DFT results

[r2SCAN meta-GGA] trigonal zinc sulfide in P3m1, under biaxial strain of +2% in the (10-10) plane: cell volume per atom = 20.0 A^3/atom [experimental value: unstrained ZnS (16-layer polytype, P63mc): volume = 19.78 Å³/atom (diffraction)]
[r2SCAN+D3(BJ)] monoclinic C10H22Cl4Se2Sn in C2/c, external pressure of 2 GPa: cell volume per atom = 10.0 A^3/atom [experimental value: C10H22Cl4Se2Sn (C2/c) at ambient pressure: volume = 11.67 Å³/atom (120 K, diffraction)]